Ag, slab cut parallel to the (111) plane, thickness ~10 Å, Au replacing the outermost Ag atoms by DFT (PBE) -> average nearest-neighbour interatomic distance 2.916 Å, thickness between the outermost atoms 7.151 Å, substituent–host nearest-neighbor distance in the film 2.937 Å
FeB-type TiSi in Pnma, (010) surface, 7.2 Å film by DFT (LDA) -> D(E) averaged from about 0.2 eV below to about 0.2 eV above E_F 0.704 states/eV per atom
Ge2N2O in Cmc21, (010) surface, 8.8 Å film by DFT (LDA) -> calculated minimum direct band gap 1.625 eV
SnNbS4 in P3m1, In substituting for Nb, 1 in 4 by DFT (r2SCAN) -> D(E) averaged from about 0.4 eV below to about 0.4 eV above E_F 0.232 states/eV per atom
delafossite AgAlO2 in R-3m by DFT (PBE) -> calculated band gap 1.4 eV [observed: band gap = 3.2 eV (3-layer polytype, powder, diffuse reflectance)]
YPdGe in F4̄3m, no. 216 by DFT (PBEsol) (remark: doubtful: it includes the strain energy of another functional's geometry) -> ΔE_f -0.8 eV atom⁻¹
CoNiCuAl3 in Amm2 by DFT (PBEsol) -> atomic volume 12 Å3/atom
SiGe₇ in P4̄3m, no. 215 by DFT (PBE) (remark: doubtful) -> Debye characteristic temperature from elastic data 349.4 K
PbHfO3 in Pnma, (001) surface, 5.8 Å film by MACE-MPA-0 (machine-learned potential) (remark: doubtful) -> surface formation energy 0.6 J/m^2
WMoSi₄ in Cmmm, no. 65, (010) surface, 15.7 Å thick by DFT (PBEsol) -> work function 4.4 eV
Co₉S₈ in I4/mmm, no. 139, Cu dopant on a Co site (6-fold site), site fraction 1/18 by DFT (PBEsol) -> D(E) averaged from about 0.4 eV below to about 0.4 eV above E_F 0.493 states/eV per atom
CoNiAl₂ in P4/mmm, no. 123 by PET-OMat-S (machine-learned potential) -> atomic volume 12 Å3/atom
YRu₂P₂ in I4/mmm, no. 139, (100) surface, 6.0 Å thick by DFT (PBEsol) -> D(E) averaged from about 0.2 eV below to about 0.2 eV above E_F 0.577 states/eV per atom
NbSi₂ in P3₂12, no. 153, neutral N interstitial defect, calculated in a cell of 27 atoms by DFT (r2SCAN) -> D(E) averaged from about 0.4 eV below to about 0.4 eV above E_F 0.280 states/eV per atom
PdPtSi in P-62m by DFT (PBEsol) -> atomic volume 14 Å3/atom
InGaSe₂ in P3m1, no. 156, Fe dopant on a Ga site (site 1 of 2), site fraction 1/8 by DFT (LDA) -> net spin magnetic moment per cell 3.001 μ_B, highest spin magnetic moment among all atomic sites 2.851 μ_B